{"compound": "cubic perovskite lead titanate", "method": "PET-OMAD-S (machine-learned potential)", "bulk modulus B_0 [GPa]": 176, "experimental value": "PbTiO3 (tetragonal perovskite, P4mm): bulk modulus 85.7 GPa (X-ray diffraction)"}
{"compound": "Li4CaN2", "space_group": "I4_1/amd", "method": "PBEsol", "calculated density [g/cc]": 1.804, "average nearest-neighbour interatomic distance [Å]": 2.016, "a-axis length [Å]": 3.734, "lattice parameter c [Å]": 25.30, "mean Ca-site bond distance (CN = 6) [Å]": 2.523}
{"compound": "TaVS5", "space_group": "P2/m", "system": "at 6 GPa", "method": "PBEsol", "density of states within about 0.4 eV of the Fermi energy [states/eV per atom]": 0.466}
{"compound": "PbZrO2Se", "space_group": "P4/mmm", "system": "at p = 10 GPa", "method": "PBEsol", "remark": "doubtful: the cell may not be fully relaxed", "electron effective mass m* [mₑ]": 0.12}
{"compound": "CuAl5S8", "space_group": "F-43m", "method": "r2SCAN", "calculated energy gap [eV]": 1.8}
{"compound": "IrV3O8", "space_group": "C2/m", "method": "MS2", "density of states within about 0.4 eV of the Fermi energy [states/eV per atom]": 0.346, "spin polarization near E_F [%]": 75.08, "highest spin moment of any atom [μB]": 0.951}
{"compound": "Ba3Sn2", "space_group": "P4_32_12", "system": "-0.5% axial strain in the [001] direction", "method": "PBE+D3(BJ)", "directionally averaged hole effective mass (harmonic mean) [mₑ]": 0.779}
{"compound": "cubic SrVO3", "system": "under biaxial strain of +1% in the (111) plane, other dimensions fixed", "method": "PBE", "density of states within about 0.2 eV of the Fermi energy [states/eV per atom]": 0.320, "highest spin moment of any atom [μB]": 0.000}
{"compound": "CuInO2 (copper indium oxide)", "space_group": "P6_3/mmc", "system": "at the lattice parameters of CuScO2", "method": "PET-MAD-S 1.6 (machine-learned potential)", "bulk modulus B_0 [GPa]": 186}
{"compound": "GeSb2STe3", "system": "2D sheet, uniaxial ΔL/L_0 = +1.5% along the in-plane direction orthogonal to a shortest lattice vector", "method": "HSE03", "remark": "doubtful", "CBM depth below vacuum [eV]": 4.7}
{"compound": "HfSSe", "space_group": "P3m1", "method": "GW (G₀W₀@PBEsol)", "calculated energy gap [eV]": 1.3}
{"compound": "cubic lead fluoride", "system": "under biaxial strain of +1.2% in the (001) plane", "method": "vdW-DF", "atomic volume [A^3/atom]": 19, "experimental value": "unstrained PbF2 (Fm-3m): volume 18.02 Å³/atom (diffraction)"}
{"compound": "CuV2Se4", "space_group": "Fd-3m", "system": "on the lattice of CuCr2Se4", "method": "LDA", "remark": "doubtful", "density of states within about 0.4 eV of the Fermi energy [states/eV per atom]": 0.822, "spin polarization near E_F [%]": 64.07}
{"compound": "Na2HgSn", "space_group": "F-43m", "method": "AM05", "density of states within about 0.2 eV of the Fermi energy [states/eV per atom]": 0.166, "Fermi-surface average of v_F [10⁵ m/s]": 7.832}
{"compound": "KTaO3", "space_group": "Pm-3m", "system": "-1.5% uniaxial strain along [110]", "method": "PBEsol", "minimum optical phonon frequency ω_min at the Γ point (imaginary modes negative) [cm-1]": 43.62, "average electronic part of the relative permittivity": 5.543, "n_∞ (orientational average)": 2.354, "experimental value": "unstrained KTaO3 (Pm-3m): electronic permittivity 4.592; unstrained KTaO3 (cubic perovskite, Pm-3m): refractive index 2.24 (single crystal, paraelectric phase)"}
{"compound": "Ti3InO6", "space_group": "R3", "method": "r2SCAN", "magnetic moment per atom [μ_B/atom]": 0.3}